Computed values

Task: estimate the LDA result for orthorhombic KTaO$_{3}$ [Amm2].
Answer: V/N 12.3 Å3/atom
In experiments on KTaO3 (Pm-3m), the volume is 12.69 Å³/atom (298 K, diffraction).

Q: What does GFN1-xTB (tight binding) give for HfSi3C4 [R3m]?
A: The V/N is 12.5 Å3/atom.

Q: What does r²SCAN give for tetragonal RbAgO [I4/mmm] ((100) in-plane biaxial strain of -0.5%)?
A: The V/N is 24.3 Å3/atom.
In the lab, unstrained RbAgO (I4/mmm) shows a volume of 23.74 Å³/atom (diffraction).

Q: What does MACE-MPA-0 (machine-learned potential) give for orthorhombic SrTiO$_{3}$ [Imma] ((001) in-plane biaxial strain of -0.8%)?
A: The V/N is 12.1 Å3/atom.
In experiments on unstrained SrTiO3 (Pm-3m), the volume is 11.91 Å³/atom (diffraction).

Task: estimate the PET-OMat-S (machine-learned potential) result for BaLaTi2O6 [Fm-3m].
Answer: V/N 12.8 Å3/atom

Task: estimate the AM05 result for NaTl-type LiGa.
Answer: V/N 14.8 Å3/atom
In the lab, it shows a volume of 14.67 Å³/atom (diffraction).

Q: What does PET-OMAD-S (machine-learned potential) give for orthorhombic Rb$_{2}$Au$_{2}$Hf$_{2}$PN$_{3}$ [Fmm2]?
A: The V/N is 24.6 Å3/atom.

Task: estimate the CHGNet 0.3.0 (machine-learned potential) result for inverse spinel Fe$_{3}$O$_{4}$ (uniaxial [111] strain of -2.4%) (remark: not the ground state).
Answer: V/N 11.0 Å3/atom
Experimentally, unstrained Fe3O4 (Fd-3m) has a volume of 10.60 Å³/atom (298 K, diffraction).

Q: What does MACE-MPA-0+D3(BJ) (machine-learned potential) give for monoclinic In$_{2}$SiGeO$_{7}$ [Cm]?
A: The V/N is 12.7 Å3/atom.

Q: What does PBE+U give for orthorhombic Sr$_{4}$Ni$_{6}$TeO$_{16}$ [Fmm2]?
A: The V/N is 17.5 Å3/atom.

Task: estimate the MACE-MPA-0 (machine-learned potential) result for orthorhombic VCr$_{3}$B$_{3}$C [Amm2] ((001) in-plane biaxial strain of +0.8%).
Answer: V/N 8.3 Å3/atom

Task: estimate the MACE-MPA-0 (machine-learned potential) result for monoclinic Li$_{4}$NbCu$_{3}$O$_{8}$ [C2/m] ((001) in-plane biaxial strain of +4.5%).
Answer: V/N 10.7 Å3/atom

Q: What does PBEsol give for tetragonal Lu$_{2}$ScInN$_{4}$ [I$\bar{4}$m2]?
A: The V/N is 12.5 Å3/atom.

Q: What does PBE give for rhombohedral CdMnSeTe [R3m] (FM spin arrangement)?
A: The V/N is 30.4 Å3/atom.

Task: estimate the LDA result for monoclinic AlB$_{2}$N$_{2}$As [Cm].
Answer: V/N 13.6 Å3/atom

Task: estimate the MACE-MPA-0 (machine-learned potential) result for orthorhombic LiCrTiO$_{4}$ [Imma] ((010) in-plane biaxial strain of +1.6%).
Answer: V/N 11.0 Å3/atom